Simulation summary

double perovskite La2CoMnO6 (P21/c, monoclinic) / r²SCAN / net magnetic moment μ 0.60 Bohr magnetons per atom; vs experiment: saturation moment per atom = 0.568 μB (powder, 5 K, vibrating-sample magnetometry at 5 T)
Hf2Se3Te (P-3m1), P-3m1 order with 12% unlike pairs / rev-vdW-DF2 (remark: doubtful: it includes the strain energy of another functional's geometry) / E − E(P3m1 order, 25% unlike pairs) 5.094 meV/atom
MgGe2SnTe5 (P3m1), -0.5% uniaxial strain along [0001] / rev-vdW-DF2 / strain averaged over the two transverse directions 0.186 %
cuprite Cu2O / PET-OMAD-S (machine-learned potential) / lowest ω_opt(Γ) (< 0 if imaginary) 36.38 cm-1
SnSi2O6 (C222), at 12 GPa / HSE06 / calculated minimum direct band gap 4.693 eV
ordered GaTe0.25Se0.25S0.5 (P3m1, trigonal), under biaxial strain of +0.8% in the (0001) plane / PBE+D3(BJ) / ε_zz (z normal to the (0001) plane) -0.479 %
BeZn3S4 (P3m1, trigonal) / r²SCAN / cell parameter a 3.714 Å / unit cell dimension c 12.26 Å / mass density 3.781 g/cc / mean NN distance 2.247 Å / shortest Be nearest-neighbour distance 2.102 Å / longest center-to-vertex distance in the Be coordination polyhedron 2.236 Å
Al4Te2SeS (P3m1), at 1 GPa / PBE+D3(BJ) (remark: without LO-TO splitting) / ω_max(Γ) 463 cm-1
Hf2Si3C5 (P3m1, trigonal), under biaxial strain of +1% in the (11-20) plane / GLLB-SC / calculated band gap 2.15 eV
Ag6GaBi (Pmm2), -1.5% biaxial strain in the (001) plane / GGA-PBE / density of states within about 0.2 eV of the Fermi energy 0.305 states/eV per atom / average in-plane normal stress (+ tensile, − compressive) -1.349 GPa
KEuPd5Cu5 (Cmm2, orthorhombic), under biaxial strain of +0.75% in the (001) plane / RPBE+U / maximum spin magnetic moment on a single atom 6.705 Bohr magnetons
rhombohedral BaTiO3 (R3m) / r²SCAN (remark: doubtful) / calculated band gap 2.73 eV; vs experiment: BaTiO3 (tetragonal perovskite): band gap = 3.2 eV (approximate value)